Simulation summary

formula	symmetry	case	theory	remark	result	experiment
SrBi2O6	P-31m	-	r2SCAN+rVV10	-	lattice parameter along the a axis 5.560 Å; c-axis lattice parameter 5.306 Å	a = 5.541, c = 5.34 Å (diffraction)
Na2ZnSn2S6	Fdd2	-	revPBE+D3	-	calculated VBM–CBM gap 1.83 eV	band gap 2.71 eV (orthorhombic)
szomolnokite (FeSO4·H2O)	-	-	rVV10	-	B_0 54 GPa	bulk modulus 45.2 GPa (high-pressure XRD)
Mg2Pb	Fm-3m	-	rVV10	-	V/N 28.0 Å^3/atom	volume 26.38 Å³/atom (293 K, diffraction)
Mg3Al2Si3O12	Ia-3d	-	r2SCAN0	-	calculated VBM–CBM gap 8.54 eV	band gap 8.7 eV (pyrope, 300 K, normal-incidence specular reflectance)
LiSrAl3N4	P-1	geometry optimized with r2SCAN	HSE06 with spin-orbit coupling	-	calculated VBM–CBM gap 4.10 eV	band gap 4.7 eV
calcite CaCO3	R-3c	-	r2SCAN+D4	-	isotropic modulus of rigidity 33.8 GPa; isotropic modulus of elasticity E 89.4 GPa; isotropic transverse contraction ratio 0.324; elastic stiffness constant C11 162 GPa; elastic stiffness constant C12 67.3 GPa; elastic stiffness constant C13 62.3 GPa	shear modulus 32 GPa (calcite, isotropic polycrystal average), Young's modulus 88.3 GPa (polycrystal, 298 K, pressed powder compact, extrapolated to zero porosity, four-point beam flexure), Poisson's ratio 0.32 (calcite, isotropic polycrystalline average), C11 144 GPa (single crystal, at 273 or 293 K), C12 57.1 GPa (calcite, single crystal, 298 K), C13 54.64 GPa (calcite, single crystal, 300 K)
LaNiO2	P4/mmm	-	r2SCAN+D4	in its own antiferromagnetic order	net spin moment 0.00 μ_B/atom	-